DFT results

formula  space group  case  method  remark  E_form [eV/atom]  lab value
Mn₂Rh₂Co₂AlGa  P4̄m2, #115  superlattice period 2 + 2  SevenNet-l3i5 (machine-learned potential)  -  -0.4  -
Ce2IrPtSi2  Imm2  1 + 1 superlattice  r2SCAN+rVV10  doubtful: it includes the strain energy of another functional's geometry  -1.1  -
Pd₂AgHg  P4/mmm, #123  -  r2SCAN meta-GGA  -  -0.2  -
HfTiRhAu₃  P4mm, #99  superlattice period 1 + 1  PET-OMat-S (machine-learned potential)  -  -0.6  -
LaAlTeSe  Pm, #6  superlattice period 1 + 1  DFT (PBEsol)  -  -1.2  -
NbNi₂  Immm, #71  -  r2SCAN+rVV10  doubtful: it includes the strain energy of another functional's geometry  -0.2  -
BaCaZn₂Bi₂H₂  Pm, #6  superlattice period 2 + 2  HSE06 hybrid DFT  -  -0.6  -
Hf3Zr3FeSe2  P31m  2 + 2 superlattice  MACE-MPA-0 (machine-learned potential)  -  -0.6  -
InSH  Pm, #6  -  rev-vdW-DF2  -  -0.4  -
Cu₃In  I4/mmm, #139  -  r2SCAN meta-GGA  -  0.0  -
La₂Y₂Mg₂AlGa  P4mm, #99  superlattice period 1 + 1  HSE06 hybrid DFT  doubtful: it includes the strain energy of another functional's geometry  -0.4  -
Cu₄InSb  F4̄3m, #216  -  WC  doubtful: it includes the strain energy of another functional's geometry  0.0  -
CaLaCu₂Si₄  Amm2, #38  -  PET-OMat-S (machine-learned potential)  -  -0.5  -
antiperovskite Ti₃InN  -  -  DFT (PBEsol)  -  -1.0  -
alpha′-Ag₃In  Pm3̄m, #221  -  DFT (PBEsol)  -  -0.1  -
Pt₆SnPb  Fm3̄m, #225  superlattice period 1 + 1  DFT (PBEsol)  -  -0.2  -
HfZrTi2Ge2  P21/m  2 + 2 superlattice  r2SCAN meta-GGA  -  -0.8  -
RhNi₃  I4/mmm, #139  -  DFT (PBEsol)  -  0.0  -
TaVNi₆  Pmm2, #25  superlattice period 1 + 1  r2SCAN meta-GGA  -  -0.3  -
PtRhIn₄  P4/mmm, #123  superlattice period 1 + 1  DFT (PBEsol)  -  -0.4  -
Ti2Si  I4/mcm  -  r2SCAN+SOC  -  -0.7  -
SrAuZn  Pnma, #62  -  DFT (PBEsol)  -  -0.6  -
BaSrCaSnO  Pmm2, #25  superlattice period 2 + 2  DFT (PBEsol)  -  -1.5  -
Cu₂C₂N₂SeS  Pm, #6  superlattice period 1 + 1  PBEsol+D3(BJ)  doubtful: it includes the strain energy of another functional's geometry  0.4  -
Zr3Ta3Ir2  R32  -  WC  doubtful: it includes the strain energy of another functional's geometry  -0.4  -
PtPdNiGa  Pmmm, #47  -  PET-OMat-S (machine-learned potential)  -  -0.4  -
SnGeSe4  I-4  3 + 3 superlattice  DFT (PBEsol)  -  -0.2  -
LiLa₂AuO₂TeS  Pmm2, #25  superlattice period 1 + 1  DFT (PBEsol)  -  -2.2  -
TaCr2  Fd-3m  -  MS-PBEl  -  0.0  formation enthalpy -27 kJ/mol (at 298 K, from earlier thermochemical measurements)
ZrNbMo2Ge2  Pmn21  -  DFT (PBEsol)  -  -0.5  -
BaLiCuO2  P-4m2  2 + 2 superlattice  DFT (PBEsol)  -  -1.7  -
YbPd₂Pt  P4/mmm, #123  -  HSE06 hybrid DFT  doubtful: it includes the strain energy of another functional's geometry  -0.6  -